First-principles data

With r2SCAN, we obtain for GaAs-based alloy (GaP fraction: 40%, dopant: Be, doping level: 10^17.15/cm³, growth temp.: 600 °C, anion share: 0.4) (remark: an upper limit) a base-10 logarithm of the compensating charge per cubic centimeter of 12.

With r²SCAN, we obtain for Pt4PbP6 (#15) a calculated density of 10.30 g/cm3, a decomposition energy (negative if stable) of 0 meV atom⁻¹, an E_coh of 4.87 eV/atom and a DOS(EF) of 0.03 per eV per atom.

With the study of a defect (r2SCAN, against HSE06's band edges), we obtain for interstitial hydrogen in Na2O2 (sodium peroxide) (#194) a defect formation energy at mid-gap under the most favorable growth conditions of 0.21 eV.

Calculations on TlLaOF2 (#166) with vdW-DF-cx yield a calculated density of 6.95 g/cm3 and a decomposition energy (negative if stable) of 40 meV atom⁻¹.

Calculations on antiperovskite Mn3RhN with r²SCAN yield a calculated density of 7.73 g/cm3, a decomposition energy (negative if stable) of -28 meV atom⁻¹, an E_coh of 4.50 eV/atom and a DOS(EF) of 0.39 per eV per atom.

With r2SCAN+rVV10, we obtain for hexagonal nickel antimonide a formation enthalpy of -0.27 eV/atom. In the lab, it shows a formation enthalpy of -20 kcal/mol (298 K).

Calculations on ScNi3 (#166) with r²SCAN yield a formation enthalpy of -0.40 eV/atom.

With r²SCAN, we obtain for Sc2CO (#166) a net spin moment of 0.00 μ_B/atom.

Calculations on a (103)-oriented BaIr2Al2 surface (#129) with PBE yield a surface energy per unit area of 1.03 J m⁻².

Calculations on F/NH2/OLi-terminated diamond (111) (1:1:1 ratio) with PBEsol yield a grafting energy (ΔE_graft) of 0.952 eV per site.

Calculations on Pr2Ni3As4 (P-4m2) with r²SCAN yield a volume of 18.2 Å³/atom.

With r²SCAN, we obtain for RaSrO2 (P4/nmm) a calculated density of 6.99 g/cm3 and an E_coh of 4.93 eV/atom.

With r²SCAN, we obtain for TiIr3B4 (#176) a calculated Eg of 0.00 eV.

Calculations on a (100)-oriented YWTc2 surface (#225) with r2SCAN+rVV10 yield a vacuum work function of 3.71 eV.

Calculations on LaIrIn (#189) with r²SCAN yield a formation enthalpy of -0.77 eV/atom.

With HSE with exact exchange tuned to Koopmans' condition for each design, we obtain for a hole in rutile SnO2 under strains of +1.3% and +1.3% an energy gain upon self-trapping of 0.306 eV, a hopping activation energy Ea of 0.335 eV, a vertical (optical) detrapping energy of 1.70 eV and a residual energy after hole removal of 0.000 eV.

With r²SCAN, we obtain for YCoGa2 (#63) a formation enthalpy of -0.51 eV/atom.

Calculations on F (CN = 3) in HfO2 (t = 3 nm) on a SiO2 IL (tIL = 1.45 nm, dipole = −0.14 V) with HSE06 trap levels in a Markov noise model with charge-sheet steps yield a log10 RTS noise [µV] of 2.25.

Calculations on LaScS3 (#62) with r2SCAN+rVV10 yield a formation enthalpy of -2.42 eV/atom.

Calculations on CaPtAl4Si2 (#164) with r²SCAN yield a calculated density of 4.20 g/cm3, an E_coh of 4.52 eV/atom and a DOS(EF) of 0.225 per eV per atom.

With r²SCAN, we obtain for ScBeSi (#109) a volume of 15.1 Å³/atom.

Calculations on LiSbO3 (lithium antimonate) (#12) with HSE06 yield a calculated Eg of 4.70 eV.

Calculations on KCoO2 (#166) with r2SCAN+rVV10 yield a volume of 10.9 Å³/atom. Experiment gives KCoO2 (P4/nmm) a volume of 14.36 Å³/atom (diffraction).

With r2SCAN+rVV10, we obtain for Ba2CdCl2F4 (#139) a formation enthalpy of -3.25 eV/atom.